First-principles data

Task: estimate the HISS result for Rh$_2$MoO$_6$ (001) (P4$_2$/mnm, #136) (4.5 Å film) (remark: doubtful).
Answer: calculated E$_g$ (direct) 2.313 eV

Q: What does r²SCAN give for WSTe (P63mc)?
A: The calculated E$_g$ (direct) is 1.639 eV.

Q: What does r²SCAN+D3(BJ)-ATM give for CaHgO$_2$ (P6$_3$/mmc, #194)?
A: The calculated E$_g$ (direct) is 2.840 eV.

Task: estimate the HISS result for Cs$_2$K$_2$HgSb$_2$ (11$\bar{2}$0) (R$\bar{3}$m, #166) (6.1 Å film).
Answer: calculated E$_g$ (direct) 1.266 eV

Q: What does HSE give for CdHg$_2$STe$_2$ (100) (Imm2, #44) (8.9 Å film)?
A: The calculated E$_g$ (direct) is 1.209 eV.

Task: estimate the HSE result for TlSe-type InGaTe$_2$ (100) (16.5 Å film).
Answer: calculated E$_g$ (direct) 0.532 eV

Measurements on bulk BiGaTeO6 (P312) find a band gap of 3.49 eV (298 K, UV-vis diffuse reflectance).
Task: estimate the GGA-PBEsol result for BiGaTeO$_6$ (11$\bar{2}$0) (P312, #149) (5.2 Å film).
Answer: calculated E$_g$ (direct) 2.143 eV

Task: estimate the vdW-DF-C09 result for Rb$_2$PdP$_2$ (100) (Cmcm, #63) (13.0 Å film).
Answer: calculated E$_g$ (direct) 0.804 eV

Q: What does GGA-PBEsol give for Mg$_2$CdZn$_2$Te$_5$ (I$\bar{4}$m2, #119)?
A: The calculated E$_g$ (direct) is 1.337 eV.

Task: estimate the r²SCAN+D3(BJ)-ATM+SOC result for BaCa$_2$P$_2$ (P$\bar{3}$m1, #164).
Answer: calculated E$_g$ (direct) 1.820 eV

Task: estimate the GGA-PBEsol result for the (100) surface of CdHg2SeTe2 (Imm2) (11.3 Å film).
Answer: calculated E$_g$ (direct) 0.490 eV

Task: estimate the HSE result for Rb2Se5 (C2/m).
Answer: calculated E$_g$ (direct) 1.855 eV and harmonic mean of the directional hole effective masses 0.571 mₑ

Q: What does HSEsol give for K$_2$Pd$_3$Te$_4$ (001) (Fmmm, #69) (13.5 Å film)?
A: The calculated E$_g$ (direct) is 1.232 eV.

Task: estimate the HSE result for BaN3Cl (P21/m).
Answer: calculated E$_g$ (direct) 5.598 eV

Q: What does HSE06@PBE give for SnHgSe$_2$ (R3m, #160)?
A: The calculated E$_g$ (direct) is 0.646 eV.

Q: What does HSE12s give for LiCaBi (100) (Pnma, #62) (7.7 Å film)?
A: The calculated E$_g$ (direct) is 0.939 eV.